MACE-MPA-0 (machine-learned potential) predicts that Y6Sc2O in Fm-3m (remark: without LO-TO splitting) has a top zone-centre optical mode of 287 cm⁻¹.
SevenNet-0 (machine-learned potential) gives RbNaTa2O6 in Amm2 a lowest optical phonon frequency at Γ (imaginary shown as negative) of 54.38 cm⁻¹.
PBEsol gives Ti3In5 in Cmmm (remark: without LO-TO splitting) a top zone-centre optical mode of 260 cm⁻¹.
r2SCAN predicts that BaGeAs2O8 in C2/m ((001)-plane biaxial strain: +0.8%) has a theoretical band gap Eg of 3.6 eV.
PBEsol predicts that SnSe in I4/m ((001)-plane biaxial strain: -0.8%) has a volume per atom of 31 Å³ per atom. Measurements on unstrained SnSe (Fm-3m) find a volume of 27.27 Å³/atom (diffraction).
SevenNet-l3i5 (machine-learned potential) predicts that HfV2CrC4 in R3m has a ΔHf of -0.4 eV atom⁻¹.
EV93 gives Cd6S5Te in R3 (+1% [1-100] uniaxial strain, lateral dimensions fixed) a theoretical band gap Eg of 1.6 eV.
PBEsol predicts that Lu3As2Se in P-3m1 has a mean density of states in a window of roughly ±0.2 eV centred on EF of 0.231 states/eV per atom.
PET-OMat-S (machine-learned potential) predicts that Sr2Rh2Co in Immm has a volume per atom of 22 Å³ per atom.
PBEsol gives Fe7Ni2 in P-3m1 a mean density of states in a window of roughly ±0.2 eV centred on EF of 1.155 states/eV per atom, a spin polarization near the Fermi level of -65.54 %, a largest single-site spin moment (m_max) of 2.611 μB, a MCA energy (positive for easy-axis anisotropy) of -0.016 meV/atom, a MAE per unit volume (positive for easy-axis anisotropy) of -0.236 MJ/m³ and a local orbital moment on the most magnetic species of 0.046 μB.
EAM (force field) gives Ti2Ta5 in I4/mmm a lowest optical phonon frequency at Γ (imaginary shown as negative) of 62.31 cm⁻¹.
r2SCAN predicts that NaCdF3 in R3c (+2% [11-20] uniaxial strain, lateral dimensions fixed) has a median optical transition energy of 12.65 eV, an energy difference ΔE with respect to the unstrained lattice of 1.141 meV/atom and a uniaxial stress σ (positive in tension) of 1.742 GPa.
TASK gives Fe5Al in C2/m (ferromagnetic) a magnetization M of 2.1 μB/atom.
PET-OMAD-S (machine-learned potential) predicts that WNb6 in C2/m has a lowest optical phonon frequency at Γ (imaginary shown as negative) of 61.56 cm⁻¹.
r2SCAN predicts that TaCr4Al3 in P4/mmm has a magnetization M of 1.2 μB/atom.
r2SCAN gives Ag4In3SbO4S4 in I4mm a crystal density of 6.784 g/cm³, a mean distance to the closest neighbouring atom of 2.423 angstrom, a cell parameter a of 5.414 angstrom, a c-axis lattice parameter of 18.20 angstrom and an In-site bond length averaged over the 4 nearest neighbours of 2.218 angstrom.